Compound  Symmetry  Case  experimental value  Functional  Calculated band gap [eV]
CdZnSSe  Pmc2_1  under uniaxial strain of -1.2% in the [010] direction  Cd0.5Zn0.5S0.5Se0.5 (wurtzite, P63mc): band gap = 2.43 eV (film, 300 K, optical transmission)  PBE0@PBE  2.79